Calculated properties

crystal	space group	case	theory	remark	result	experiment
ordered GaP0.5As0.5	P3m1	-	GW (G₀W₀@PBE)	-	computed energy gap 1.2 eV	GaP0.5As0.5 (alloy, F-43m): band gap 2.0 eV (300 K)
AuAg9In2	Cmmm	-1.2% biaxial strain in the (001) plane	PBE	-	lattice constant a 5.870 Å; b lattice parameter 17.62 Å; lattice parameter c 4.276 Å; mass per unit volume 10.49 g/cm³; nearest-neighbor distance averaged over all atoms 2.907 Å; shortest Au nearest-neighbour distance 2.909 Å	-
In	R-3m	-	LDA+SOC	-	computed energy gap 0.0 eV	In (I4/mmm): band gap 0 eV (a metal, no gap)
CuSiP2	I-42d	-1.2% biaxial strain in the (001) plane	PET-OMat-S (machine-learned potential)	-	volume per atom 18 Å³/atom	-
RuNiCuAl3	P4mm	-	PBEsol	-	mass per unit volume 6.649 g/cm³; nearest-neighbor distance averaged over all atoms 2.524 Å; lattice constant a 2.967 Å; lattice parameter c 8.633 Å; average nearest-neighbor distance at the 14-coordinate Ru site 2.711 Å	-
Li2VO3	Cc	-	PET-OMat-S (machine-learned potential)	-	lowest optical phonon frequency at Γ (imaginary shown as negative) 156.7 cm⁻¹	-
CoNi3Si8	Pmmm	+2.25% shear strain between [001] and [100]	RPBE	-	strain-induced change in total energy 0.721 meV per atom; shear stress 0.765 GPa	-
Fe2P3O10	P21/m	-	PBE+U	-	volume per atom 12 Å³/atom	-
ordered In0.375Sc0.625N	P3m1	-	r2SCAN	-	volume per atom 14 Å³/atom	-
ordered Hf0.75Zr0.25O2	I-42m	-	vdW-DF-cx	-	m_e* 0.82 m_e	-
CuInPI	I212121	-	LDA	-	computed E_g (direct) 0.523 eV	-
VGeSi	I4mm	-	LDA	-	volume per atom 13 Å³/atom	-
CsK7Fe2O6	C2/m	-	PBE+U	-	lattice constant a 12.07 Å; b lattice parameter 5.111 Å; lattice parameter c 11.89 Å; interaxial angle β in the conventional cell 92.20 °	-
Cu12Sn3Sb	Pmm2	-1.5% biaxial strain in the (001) plane	PET-OMat-S (machine-learned potential)	-	volume per atom 15 Å³/atom	-
TaNbP2	P-6m2	-	PBE+rVV10L	-	density of states N(E) averaged over approximately E_F ± 0.2 eV 0.172 states/eV per atom; mean magnitude of the group velocity on the Fermi surface 3.696 10⁵ m/s	-
high quartz (SiO2)	-	+1.6% biaxial strain in the (0001) plane, other dimensions held	PBEsol	-	lowest optical phonon frequency at Γ (imaginary shown as negative) 57.11 cm⁻¹	-
Ag3Cu3AlSn	Pm	+2.4% biaxial strain in the (001) plane	PBE+D3(BJ)	-	density of states N(E) averaged over approximately E_F ± 0.2 eV 0.278 states/eV per atom	-
ordered W0.75Mo0.25C	Amm2	-	MACE-MPA-0 (machine-learned potential)	-	isotropic shear modulus μ (Hill approximation) 227.4 GPa; aggregate Young's modulus Y (VRH) 585.5 GPa	-
In4Al4As7Sb	Pm	+0.5% biaxial strain in the (001) plane	PBE	-	computed energy gap 0.3 eV	-
CaHg2As2	I4/mmm	-	r2SCAN	-	density of states N(E) averaged over approximately E_F ± 0.2 eV 0.428 states/eV per atom	-
rhombohedral LaGaO3	R-3c	+1.5% biaxial strain in the (0001) plane, other dimensions held	PBEsol	-	strain-induced change in total energy 6.616 meV per atom; average in-plane stress (tensile positive) 6.224 GPa	-
Al2PAs	R3m	-	PBE+D4	-	lowest optical phonon frequency at Γ (imaginary shown as negative) 88.58 cm⁻¹	-
Pd2Ge	P63/mmc	at 7.5 GPa	WC	-	density of states N(E) averaged over approximately E_F ± 0.2 eV 0.476 states/eV per atom	-
Fe3CoNi8	P2/m	+1.5% uniaxial strain along [001]	PBE	-	lattice constant a 5.037 Å; b lattice parameter 3.496 Å; lattice parameter c 8.025 Å; mass per unit volume 8.618 g/cm³; nearest-neighbor distance averaged over all atoms 2.492 Å; shortest Fe nearest-neighbour distance 2.483 Å	-
BiAlO3	R3m	+1.5% biaxial strain in the (0001) plane	PBEsol	-	lattice constant a 5.436 Å; lattice parameter c 6.676 Å; mass per unit volume 8.281 g/cm³; nearest-neighbor distance averaged over all atoms 1.954 Å; shortest Bi nearest-neighbour distance 2.263 Å; maximum first-shell Bi–neighbour separation r_max 2.263 Å	unstrained BiAlO3 (perovskite, R3c): density 8.201 g/cm³ (from unit-cell volume)
rock-salt LaN	Fm-3m	+1.5% shear strain between [110] and [001]	PBEsol	-	strain-induced change in total energy 0.886 meV per atom; shear stress 1.053 GPa	-
Ga2InB3P6	P3m1	-	LDA	-	density of states N(E) averaged over approximately E_F ± 0.4 eV 0.276 states/eV per atom	-
PdNi3	Cmmm	-	PBEsol	-	formation energy from the elements 0.1 eV/atom	-
GaAl2As2Sb	Cm	-	LAK	-	computed E_g (direct) 1.476 eV	-
InGa3Te4	P3m1	+1.5% uniaxial strain along [1-100], other dimensions held	rVV10	-	strain-induced change in total energy 1.354 meV per atom; uniaxial tensile stress (negative in compression) 0.868 GPa	-
WReSe3Te	P3m1	-	LDA+SOC	doubtful: it includes the strain energy of another functional's geometry	formation energy from the elements -0.3 eV/atom	-
SbNbSe4	-	nanosheet	PBEsol	-	density of states N(E) averaged over approximately E_F ± 0.2 eV 0.205 states/eV per atom	-